MACE-MPA-0 (machine-learned potential) run on C1 O1 Ru2 (space group No. 187) finished: volume = 10.1 Å³/atom
SevenNet-0 (machine-learned potential) run on ordered ZnSn0.5Ge0.5O3 (space group No. 146) finished: volume = 10.8 Å³/atom
AM05 run on marcasite FeTe2 (space group Pnnm) finished: volume = 20.3 Å³/atom [observed: volume 21.44 Å³/atom (diffraction)]
PBE+D3(BJ) run on Mo1 S4 Ta1 (space group No. 6), (001) biaxial strain, ε = -2.4% finished: volume = 17.1 Å³/atom
DFT (PBE) run on rock salt LaS (space group No. 225), (001) biaxial strain, ε = +2% finished: volume = 26.3 Å³/atom [observed: unstrained LaS (Fm-3m): volume 24.24 Å³/atom (diffraction)]
optB88-vdW run on InS (space group C2/m) finished: volume = 24.4 Å³/atom [observed: InS (Pnnm): volume 23.29 Å³/atom (diffraction)]
rev-vdW-DF2 run on Ba1 O2 Pb1 (space group No. 28), +2% [100] uniaxial strain finished: volume = 20.2 Å³/atom
DFT (PBE) run on C3 Ge1 Si4 (space group No. 215), +0.5% [111] uniaxial strain finished: volume = 13.0 Å³/atom
PET-OMat-S (machine-learned potential) run on ordered Cu2Sn0.5Si0.5O4 (space group No. 10), (001) biaxial strain, ε = -3% finished: volume = 10.2 Å³/atom
DFT (PBE) run on Pb (space group Im-3m) finished: volume = 31.6 Å³/atom [observed: Pb (Fm-3m): volume 30.33 Å³/atom (diffraction)]
PET-OMAD-S (machine-learned potential) run on ThCr2Si2-type BaRu2As2 (space group I4/mmm) finished: volume = 20.8 Å³/atom
Stillinger-Weber (force field) run on CdZnSe2 (space group R3m), +3% biaxial strain in the (0001) plane finished: volume = 26.0 Å³/atom